r2SCAN run on Mo₆AlNiMg₃N₁₂ (space group P312), (0001)-oriented surface finished: surface energy = 2.13 J/m2
r²SCAN+rVV10 run on V2OS3 (space group Pm) finished: density = 3.84 g/cm³, energy above competing phases = 52 meV/atom, cohesive energy = 5.08 eV/atom, states at Fermi level = 0.16 per eV per atom
r²SCAN+rVV10 run on Nb₂TaMnS₆ (space group P3̄m1) (remark: the magnetic order is undecided) finished: largest atomic moment = 4.16 μB, magnetisation = 0.00 T, size of the spin polarisation at Fermi level = 0.00 %, lead of parallel spins over the best other order = 0.0 meV per magnetic atom
r2SCAN run on Sc2Mg3Co3 (space group R-3m) finished: volume = 16.9 Å³/atom
derived from DFT (r²SCAN) run on Cu₈TbK₅F₃₂ (space group P422), start: r²SCAN (remark: 4f levels left out) finished: band gap of the r2SCAN run from which G0W0 starts = 1.95 eV
r2SCAN run on ZnFe₄TiSi₂ (space group P4/mmm), (111)-oriented surface finished: surface energy = 2.13 J/m2
r2SCAN run on Sc₃CuO₆ (space group C2/m) finished: volume = 11.4 Å³/atom
r2SCAN run on Nb3SiC (space group Cmcm) finished: shear modulus = 124 GPa, Young's modulus = 316 GPa
r2SCAN run on In₂Ir₃NiCo (space group P1) (remark: the magnetic order is undecided) finished: net magnetic moment = 0.47 μB/atom
r²SCAN+rVV10 run on HgNaAs (space group P6₃mc) finished: bulk modulus = 49 GPa
r²SCAN+rVV10 run on Ag₃Ru₂As₅ (space group Pnma) finished: formation energy = 0.01 eV/atom
r²SCAN+U, with Yb³⁺ and U = 5 eV run on YbFeO3 (space group R3c), U: 5, valence: 3 finished: position of the highest filled 4f level by r2SCAN+U = -3.9 eV, position of the lowest empty 4f level by r2SCAN+U = 2.0 eV
r2SCAN run on BiTiZr₂ (space group I4/mcm) finished: largest atomic moment = 0.92 μB, magnetisation = 0.00 T, size of the spin polarisation at Fermi level = 0.00 %, lead of parallel spins over the best other order = -8 meV per magnetic atom
r²SCAN+rVV10 run on Fe₂SBr₂ (space group C2/m) finished: volume = 22.5 Å³/atom
r2SCAN run on PtFe₂ (space group I4₁/amd) finished: net magnetic moment = 2.12 μB/atom
r²SCAN+rVV10 run on RuZrF₈ (space group Cccm) finished: calculated band gap = 1.39 eV
r2SCAN run on AlWCN (space group P6₃mc) finished: density = 10.48 g/cm³, energy above competing phases = 355 meV/atom, cohesive energy = 6.54 eV/atom
r2SCAN run on MoO (molybdenum monoxide) (space group P2₁/m) finished: density = 7.63 g/cm³, energy above competing phases = 101 meV/atom, cohesive energy = 5.72 eV/atom, states at Fermi level = 0.22 per eV per atom
HSE06 run on IrBaRa₂O₆ (space group I4/m) finished: calculated band gap = 1.88 eV
r2SCAN run on AlBiO₃ (space group P2₁/c), ISPIN = 1 finished: density = 6.03 g/cm³, cohesive energy = 5.10 eV/atom; vs experiment: AlBiO3 (perovskite, R3c): density 8.201 g/cm³ (from unit-cell volume)
r²SCAN+U run on Be₂Cu₃O₅ (space group P4̄m2) finished: volume = 9.1 Å³/atom
r²SCAN+U run on VMnLiF₇ (space group Cc) finished: bulk modulus = 36 GPa
r2SCAN run on Co2TiIn (space group Pmma) finished: bulk modulus = 118 GPa
r²SCAN+rVV10 run on CNCl (chlorine cyanide) (space group Pmmn) finished: volume = 19.1 Å³/atom; vs experiment: volume 21.63 Å³/atom (diffraction)
r2SCAN run on MnN₂H₄SO₄ (space group Pccn) finished: largest atomic moment = 4.24 μB, magnetisation = 0.00 T, lead of parallel spins over the best other order = -6 meV per magnetic atom
r2SCAN run on YThFe4B4 (space group P4/mmm), no spin finished: volume = 12.6 Å³/atom
r2SCAN run on ordered In₀.₅Al₁.₅O₃ (space group Pbca) finished: net magnetic moment = 0.00 μB/atom
r2SCAN run on Cu2Mn3Se4 (space group Pna21) finished: formation energy = -0.62 eV/atom
r2SCAN run on SnY₂BaSe₆ (space group Pnma) finished: density = 5.13 g/cm³, energy above competing phases = 70 meV/atom, cohesive energy = 4.55 eV/atom
r2SCAN run on ordered Hf₀.₅Zr₁.₅Re₃Zn (space group P3m1) (remark: the magnetic order is undecided) finished: largest atomic moment = 0.15 μB, magnetisation = 0.02 T, size of the spin polarisation at Fermi level = 4 %
r²SCAN+U run on WMn₃O₆ (space group Pa3̄) finished: largest atomic moment = 4.06 μB, magnetisation = 0.00 T, lead of parallel spins over the best other order = -47 meV per magnetic atom; vs experiment: WMn3O6 (Ni3TeO6-type, R3): ordered moment 4.4 μB (for Mn, 5 K, neutron powder diffraction)
r2SCAN run on VCu₃O₆ (space group P1̄) finished: calculated least direct gap = 0.23 eV